Sc4Sb3P in Pm-3m was studied in PET-OMAD-S (machine-learned potential), where its bulk modulus B equals 73 GPa.

Within PBEsol, KNaI$_{2}$ in P4/mmm is found to have a bulk modulus B of 14 GPa.

D022 TaNi$_{3}$ was studied in PBEsol, where its bulk modulus B equals 245 GPa.

TiWAlC in P-6m2 was studied in PBEsol, where its bulk modulus B equals 187 GPa.

LaSnPb$_{2}$ in P4/mmm was studied in LDA, where its bulk modulus B equals 63 GPa.

Within PET-OMAD-S (machine-learned potential), TiAlN in I$\bar{4}$m2 is found to have a bulk modulus B of 170 GPa.

HfMoN2 in P-6m2 was studied in SevenNet-l3i5 (machine-learned potential), where its bulk modulus B equals 376 GPa.

α-NiS in P63/mmc was studied in PBE, where its bulk modulus B equals 137 GPa. Experimentally, NiS (P63/mmc) has a bulk modulus of 156 GPa (NiAs type, diamond-anvil powder XRD).

A-lanthana (at p = 2 GPa) was studied in PBEsol, where its bulk modulus B equals 132 GPa. As measured, La2O3 (P-3m1) has a bulk modulus of 113 GPa (powder, high-pressure equation of state).

Within PBEsol, MgCd$_{2}$S$_{3}$ in P3m1 is found to have a bulk modulus B of 60 GPa.

CsCl-type TaMo was studied in EAM (force field), where its bulk modulus B equals 218 GPa.

ZrTaCN in P4/mmm was studied in PBEsol, where its bulk modulus B equals 297 GPa.

Within PET-OMat-S+D3(BJ) (machine-learned potential), ScInN2 in P3m1 is found to have a bulk modulus B of 134 GPa.

Within r2SCAN, lutetium dihydride in Fm$\bar{3}$m (in the unit cell of LaH$_{2}$) is found to have a bulk modulus B of 13 GPa.

Ta6SnSb in Pm-3 was studied in LDA, where its bulk modulus B equals 208 GPa.

hcp osmium was studied in PBEsol, where its bulk modulus B equals 444 GPa. Measurements on it find a bulk modulus of 412 GPa.